DFT results

GeSi3 (P3m1) by rSCAN (remark: without LO-TO splitting) => highest-frequency Γ mode without LO–TO splitting 496 cm-1; vs observed: Si0.75Ge0.25 (diamond-type random alloy, Fd-3m): highest zone-centre phonon = 502 cm⁻¹ (film, 300 K, Raman scattering)
WMo₂Si₆ (C222, no. 21), -1.6% uniaxial deformation along [001] by r2SCAN meta-GGA => lattice constant a 4.607 Å, b-axis lattice constant 7.973 Å, length of lattice vector c 6.484 Å, calculated density 7.590 g/cc, ⟨dNN⟩ 2.528 Å, minimum first-shell distance around Si 2.518 Å
wurtzite MgTe (P63mc), +2% biaxial strain in the (11-20) plane by SCAN => cell volume per atom 34 Å³/atom; vs observed: unstrained MgTe (P63mc): volume = 33.00 Å³/atom (diffraction)
MoAl₂ (P4/mmm, no. 123), (001) in-plane biaxial strain of -1.5% by EAM (force field) => energy relative to the unstrained structure 2.762 meV per atom, mean in-plane stress σ∥ (positive = tensile) -1.340 GPa
InGaNAs (R3m, no. 160) by r2SCAN meta-GGA => calculated density 5.979 g/cc, ⟨dNN⟩ 2.135 Å, lattice constant a 3.770 Å, length of lattice vector c 18.52 Å, ⟨d⟩ from the N site to its 4 NNs 2.186 Å
NaLi7O4 (P-43m), +1.5% shear strain between [110] and [001] by PBE+D3 => calculated Eg^dir 4.441 eV
ordered CdSe₀.₂₅Te₀.₇₅ (Cm, no. 8) by SevenNet-l3i5 (machine-learned potential) => cell volume per atom 35 Å³/atom
LiBiTiSnO6 (R3), +2.25% uniaxial strain along [11-20] by DFT (PBEsol) => cell volume per atom 12 Å³/atom